Computed values

compound, space group, system, lab value, theory, calculated electronic band gap [eV]
ScGaAl2P4, P4/mmm, +3% isotropic strain within the (001) plane, -, r2SCAN, 0.00
Si5Ge3, P-43m, "+2.4% biaxial strain in the (111) plane, other dimensions held", -, GW (G₀W₀@PBE), 0.84
Sr2HfSnO6, P4/m, "+2% biaxial strain in the (001) plane, other dimensions held", -, PBEsol, 3.14
InGaN2, P-4m2, -, "In0.5Ga0.5N (alloy, wurtzite, P63mc): band gap 1.75 eV (film, 295 K, optical absorption)", PBEsol, 0.29
PbSrTi2O6, Pmm2, -, Pb0.5Sr0.5TiO3 (alloy): optical gap 3.55 eV (film), PBEsol0, 4.58
Au3Bi2PS6, P-3m1, -, -, TPSS, 0.00
ScInN2, R-3m, +1% isotropic strain within the (0001) plane, -, LAK, 2.51
Cd2Zn2STe3, Cm, -, -, PBE0@PBE, 2.02
InGaSe2, P3m1, +1.5% isotropic strain within the (0001) plane, -, PBEsol+D3(BJ), 0.17
SnSSe, P3m1, "+2.4% uniaxial strain along [1-100], other dimensions held", "SnSSe (alloy, P-3m1): band gap 1.59 eV (nanostructure, diffuse reflectance)", SCAN, 0.78
2H-SiC, -, +1% isotropic strain within the (0001) plane, "unstrained SiC (2H, P63mc): band gap 3.2 eV", GW (G₀W₀@LDA), 3.31
GaN5O14, I-4, at 4.5 GPa, -, rev-vdW-DF2, 1.85